{"formula": "trigonal YSc2Se3", "sg": "P-3m1", "xc": "DFT (r2SCAN)", "cell volume per atom [Å3/atom]": 21.6}
{"formula": "orthorhombic Ba2CoCuN2", "sg": "Pmmm", "xc": "DFT-PBEsol", "cell volume per atom [Å3/atom]": 18.4}
{"formula": "tetragonal U2BiN2", "sg": "I4/mmm", "case": "(001)-plane biaxial strain: +0.8%", "experiment": "unstrained U2BiN2 (I4/mmm): volume 19.37 Å³/atom (diffraction)", "xc": "DFT-PBEsol", "cell volume per atom [Å3/atom]": 18.4}
{"formula": "trigonal InGaP2", "sg": "P3m1", "case": "(0001)-plane biaxial strain: -1.5%", "xc": "DFT (r2SCAN)", "cell volume per atom [Å3/atom]": 22.4}
{"formula": "trigonal PtTe2", "sg": "P-3m1", "experiment": "volume 24.43 Å³/atom (diffraction)", "xc": "DFT-PBEsol", "cell volume per atom [Å3/atom]": 24.1}
{"formula": "rhombohedral WPtNi2Al4", "sg": "R3m", "xc": "hybrid DFT (HSE06)", "cell volume per atom [Å3/atom]": 13.3}
{"formula": "orthorhombic Pd2Bi", "sg": "Cmc21", "xc": "DFT (r2SCAN)", "cell volume per atom [Å3/atom]": 19.0}
{"formula": "orthorhombic AgCd2GaS4", "sg": "Pmn21", "case": "(001)-plane biaxial strain: -3%", "experiment": "unstrained AgCd2GaS4 (Pmn21): volume 23.30 Å³/atom (293 K, diffraction)", "xc": "DFT (r2SCAN)", "cell volume per atom [Å3/atom]": 22.7}
{"formula": "LaPtPb2Si", "sg": "I4mm", "case": "+2.4% uniaxial strain along [110]", "xc": "DFT-PBEsol", "cell volume per atom [Å3/atom]": 24.3}
{"formula": "antiperovskite Ba3SnO", "case": "(110)-plane biaxial strain: +2.4%", "experiment": "unstrained Ba3SnO (Pm-3m): volume 32.34 Å³/atom (diffraction)", "xc": "rSCAN", "cell volume per atom [Å3/atom]": 33.8}
{"formula": "La2Ru2CPb2", "sg": "C2/m", "xc": "DFT (r2SCAN)", "cell volume per atom [Å3/atom]": 23.1}
{"formula": "In3Al2Sb3As2", "sg": "Cm", "case": "at 1.5 GPa", "xc": "DFT (r2SCAN)", "cell volume per atom [Å3/atom]": 29.1}
{"formula": "Cs2RbKCd4P4", "sg": "C2/m", "case": "-1% biaxial strain in the (010) plane", "xc": "DFT-PBEsol", "cell volume per atom [Å3/atom]": 29.5}
{"formula": "cubic BaCaTaNbO6", "sg": "F-43m", "case": "+2% uniaxial strain parallel to [001]", "xc": "HISS+SOC", "cell volume per atom [Å3/atom]": 13.2}
{"formula": "Ti3TaCu3", "sg": "R3m", "xc": "DFT (r2SCAN)", "cell volume per atom [Å3/atom]": 15.3}
{"formula": "orthorhombic GaAlPAs", "sg": "Pmm2", "case": "at 3 GPa", "xc": "DFT-PBEsol", "cell volume per atom [Å3/atom]": 20.8}
{"formula": "rhombohedral Ba2TlSbO6", "sg": "R-3", "xc": "DFT-PBEsol", "cell volume per atom [Å3/atom]": 14.8}
{"formula": "hexagonal Kr", "sg": "P63/mmc", "case": "at 8 GPa", "xc": "DFT (LDA)", "cell volume per atom [Å3/atom]": 26.5}
{"formula": "monoclinic Ta8Nb3", "sg": "C2/m", "xc": "DFT (r2SCAN)", "cell volume per atom [Å3/atom]": 18.1}
{"formula": "BaVMnP2", "sg": "I-4m2", "case": "-1.5% biaxial strain in the (001) plane", "xc": "DFT-PBEsol", "remark": "doubtful", "cell volume per atom [Å3/atom]": 18.3}
{"formula": "moschelite (HgI)", "case": "at 0.5 GPa", "experiment": "HgI (I4/mmm) at ambient pressure: volume 34.92 Å³/atom (150 K, diffraction)", "xc": "DFT (LDA)", "cell volume per atom [Å3/atom]": 30.2}
{"formula": "WMoO5", "sg": "Pmma", "xc": "DFT-PBEsol", "cell volume per atom [Å3/atom]": 11.9}
{"formula": "tetragonal SrPd2ZnAl", "sg": "I-4m2", "xc": "PET-OMat-S (machine-learned potential)", "cell volume per atom [Å3/atom]": 20.5}
{"formula": "monoclinic C2H12Ga2N2", "sg": "P21/c", "case": "at 8 GPa", "xc": "r2SCAN+rVV10", "cell volume per atom [Å3/atom]": 7.0}